DFT results

Within PBEsol, the lanthanum copper oxytelluride(100) surface (P4/nmm) (6.2 Å thick layer) is found to have a nearest-neighbor distance averaged over all atoms of 2.397 Å, a separation of the film's two opposite outermost atomic planes of 4.617 Å and a closest atom–atom distance of 2.234 Å.
the NiHfSi₄(11-20) surface (R-3m) (7.3 Å thick layer) was studied in PBEsol, where its density of states N(E) averaged over approximately EF ± 0.2 eV equals 0.439 states/eV per atom.
Pd on the Au site in SnCo₂Au (P-6m2) (25% Pd substitution) was studied in r2SCAN, where its density of states N(E) averaged over approximately EF ± 0.4 eV equals 0.687 states/eV per atom, its spin polarisation near the Fermi level equals -46.70 %, its total spin moment per cell equals 11.91 μB and its highest spin moment of any atom equals 1.596 μB.
Sn₄TaS₁₀ (P-3m1) was studied in r2SCAN+rVV10, where its density of states N(E) averaged over approximately EF ± 0.4 eV equals 0.167 states/eV per atom.
Within PBE, the W₂CSi(11-20) surface (P-6m2) (10.4 Å thick layer) (remark: doubtful: it includes the strain energy of another functional's geometry) is found to have a surface energy per unit area of 2.59 J/m2.
the Ge₂BiSbTe₅(010) surface (Cm) (6.1 Å thick layer) was studied in PET-MAD-S 1.6 (machine-learned potential), where its surface energy per unit area equals 0.09 J/m2.
Within PBEsol, AlIn₂Sc₂N₅ (Imm2) is found to have an electron band mass of 0.37 m0.
Within r2SCAN, the neutral N vacancy (next to 1 Al and 5 Sc) in ordered Sc₀.₇₅Al₀.₂₅N (C2/m) (32-atom supercell) is found to have an average outward movement of the atoms coordinating the defect site of 0.075 Å and a maximum host-atom displacement of 0.123 Å.
the AlBNP(010) surface (Cm) (7.7 Å thick layer) was studied in LDA, where its E_vac − E_CBM equals 4.27 eV.
The neutral Hf vacancy (site 2 of 2) in SnGeHf₂O₈ (Cmm2) (24-site supercell, all Δμ = 0 relative to the elemental phases) was studied in r2SCAN+rVV10 (remark: doubtful: it includes the strain energy of another functional's geometry), where its energy of formation equals 17.91 eV.
A sheet of rhombohedral bismuth selenide (R-3m) (2 ML) was studied in LDA (VWN), where its calculated VBM–CBM gap equals 0.40 eV. As measured, Bi2Se3 (tetradymite-type layered, R-3m) has an optical gap of 0.58 eV (few layers, film, 4 layers, optical absorption).
MoTaS₂Te₂ (P-6m2) was studied in r2SCAN, where its density of states N(E) averaged over approximately EF ± 0.4 eV equals 0.498 states/eV per atom.
Within r2SCAN+rVV10, the MoSi2-type CuHf₂(110) surface (11.0 Å thick layer) (remark: doubtful: it includes the strain energy of another functional's geometry) is found to have a surface energy per unit area of 2.32 J/m2.
Within WC, AlMg₃Si₈ (R-3m) is found to have a mean atomic volume of 18.7 A^3/atom.
InGaSb2 (P3m1) was studied in LDA (remark: without LO-TO splitting), where its top zone-centre optical mode equals 211 cm⁻¹.
N substituting for H (next to 2 Ga, 2 H and 1 Zr) in ZrGaH3 (C2/c) (1 in 18) was studied in PBEsol, where its density of states N(E) averaged over approximately EF ± 0.4 eV equals 0.234 states/eV per atom.
Ag₂SbPS₆ (Cm) was studied in r2SCAN, where its formation enthalpy equals -0.17 eV per atom.
the CrB-type nickel monoboride(001) surface (7.4 Å thick layer) was studied in PET-OMat-S (machine-learned potential), where its surface energy per unit area equals 2.42 J/m2.
A sheet of Cd₂SbPS₆ (Cm) (2 ML) was studied in PBE+D3(BJ), where its cleaving energy equals 0.33 J/m2.
K2AgP (Cmcm) was studied in AM05 (remark: doubtful: it includes the strain energy of another functional's geometry), where its formation enthalpy equals -0.31 eV per atom.
antiperovskite Sc3InN (Pm-3m) was studied in r2SCAN, where its density of states N(E) averaged over approximately EF ± 0.4 eV equals 0.441 states/eV per atom.
the GaInAsP(010) surface (Pmc2₁) (21.5 Å thick layer) was studied in PW91, where its E_vac − E_CBM equals 4.31 eV.
Within MACE-MPA-0 (machine-learned potential), Zr3ScInGa (P3m1) is found to have a formation enthalpy of -0.33 eV per atom.
Within PBE, SnC (P3m1) is found to have a length of lattice vector a of 3.586 Å and a length of lattice vector c of 9.112 Å.